Computed values

Crystal; Symmetry; System; Method; Remark; Result; lab value
AgZn2Ga; R3m, #160; -; r2SCAN meta-GGA; -; lowest optical phonon at the zone centre (negative if imaginary) 55.86 cm⁻¹; -
AtCl3; Cmc21, #36; +5.4% shear strain between [100] and [001]; HSE06+D3; "doubtful: it relaxed to a cell whose proportions differ from the given one's by over 8%; without LO-TO splitting"; highest zone-center phonon frequency 334 cm-1; -
Ta2Mo3; Fmmm, #69; -; r2SCAN+SOC; -; density of states within about 0.2 eV of the Fermi level 0.558 states/eV per atom; -
Hf2ZrPbO8; I-4, #82; -; SevenNet-l3i5 (machine-learned potential); -; highest zone-centre vibration of the computed cell 675.7 cm⁻¹; -
chalcopyrite CuGaSe2; -; +1% biaxial strain in the (100) plane; PET-OMat-S (machine-learned potential); -; "energy relative to the unstrained cell 1.001 meV/atom; mean in-plane stress, positive in tension 0.708 GPa"; -
Ba2CN2F2; P-3m1; -; r2SCAN meta-GGA; -; volume 20 Å³/atom; -
CuSnBi; P63mc, #186; -; HSE06 hybrid DFT; without LO-TO splitting; highest zone-center phonon frequency 163 cm-1; -
Pb2HfTiO6; Cm, #8; -; MACE-MPA-0 (machine-learned potential); -; "shear modulus (Hill average) 40.68 GPa; Young's modulus (Hill average) 108.2 GPa; highest zone-centre vibration of the computed cell 694.7 cm⁻¹; energy of mixing from PbHfO3 and PbTiO3 in the Ima2 structure 1.175 meV/atom; Poisson's ratio (Hill average) 0.329; longitudinal speed of sound in a polycrystal 4.394 km/s"; -
HfSi2; P6422, #181; -; optB88-vdW; -; density of states within about 0.2 eV of the Fermi level 0.362 states/eV per atom; -
L10 FePt; P4/mmm, #123; on the lattice of RuPt; r2SCAN+SOC; -; theoretical band gap 0.0 eV; -
ZrGeO4; C2/m; -; r2SCAN meta-GGA; -; volume 13 Å³/atom; ZrGeO4 (I41/a): volume 10.41 Å³/atom (diffraction)
KRhS2; R-3m; -; DFT (PBEsol); without LO-TO splitting; highest zone-center phonon frequency 329 cm-1; -
MgCd2Sn2Te5; I-4m2, #119; -; AM05; -; formation energy -0.3 eV/atom; -
IrRu3; Pm-3m, #221; -; PET-OMat-S (machine-learned potential); -; formation energy 0.0 eV/atom; -
Cu2SnO2; C2/c; -; PET-MAD-S 1.6 (machine-learned potential); -; "lowest optical phonon at the zone centre (negative if imaginary) 40.26 cm⁻¹; mean lattice thermal conductivity at 300 K 2.878 W/(m K); mean lattice thermal conductivity at 300 K with a single isotope of each element 2.904 W/(m K)"; -
Zr4Nb4Al3Ga; Amm2, #38; -; DFT (PBEsol); -; density of states within about 0.4 eV of the Fermi level 0.810 states/eV per atom; -
Hg3SeTe2; I-4m2, #119; -0.75% uniaxial strain along [100]; r2SCAN meta-GGA; without LO-TO splitting; highest zone-center phonon frequency 148 cm-1; -
Lu2Mn3Fe; R-3m, #166; -; r2SCAN meta-GGA; doubtful; formation energy 0.0 eV/atom; -
Al4GeAs2Se; I-42m, #121; -; DFT (PBEsol); -; bulk modulus 66 GPa; -
ZnCd2HgS4; P-42m, #111; -; revM11; -; theoretical band gap 6.3 eV; -
Na4SeS; P4/mmm, #123; -; r2SCAN meta-GGA; -; energy of mixing from Na2S and Na2Se in the Fm-3m structure 4.682 meV/atom; -
Rh2Cu3; I4/mmm, #139; at 8 GPa; optB88-vdW; -; "density of states within about 0.2 eV of the Fermi level 1.312 states/eV per atom; spin polarisation near the Fermi level -8.66 %; largest spin moment on one atom 0.213 μB"; -
BaRhSi2; R-3m, #166; -; HSE06 hybrid DFT; -; theoretical band gap 0.0 eV; -
Bi4S4ICl3; P3m1, #156; -; r2SCAN+D3(BJ); -; volume 30 Å³/atom; -
ScTiZr6Cu4; I4mm, #107; +1.2% biaxial strain in the (001) plane; SevenNet-l3i5 (machine-learned potential); -; volume 19 Å³/atom; -
CuAuC8N6; Cm, #8; -; rVV10; doubtful: it relaxed to a cell whose proportions differ from the given one's by over 8%; theoretical band gap 2.8 eV; -
B5N2P2As; Cm, #8; -; SevenNet-l3i5 (machine-learned potential); doubtful: it relaxed to a cell whose proportions differ from the given one's by over 8%; volume 9 Å³/atom; -
Al2CS; P-4m2, #115; -; DFT (PBEsol); -; mean electron effective mass 0.26 m_e; -
Ga2BN2P; Imm2; -; r2SCAN meta-GGA; -; "lattice constant a 3.207 Å; lattice constant b 9.318 Å; lattice constant c 4.673 Å; density 4.977 g/cm³; mean distance to the nearest neighbour 1.790 Å"; -
Cs3PS4; I-43m; -; DFT (PBEsol); -; hole mass (harmonic mean over directions) 2.108 m_e; -
Ba3SrSSe3; Pmmm, #47; -; r2SCAN+D3(BJ)-ATM; -; "hole mass (harmonic mean over directions) 0.545 m_e; highest zone-centre vibration of the computed cell 195.6 cm⁻¹; energy of mixing from Ba4SSe3 and Sr4SSe3 in the Pmmm structure 10.99 meV/atom"; -
Ag2ZnSnS3Se; Cm, #8; -; LAK; -; volume 25 Å³/atom; -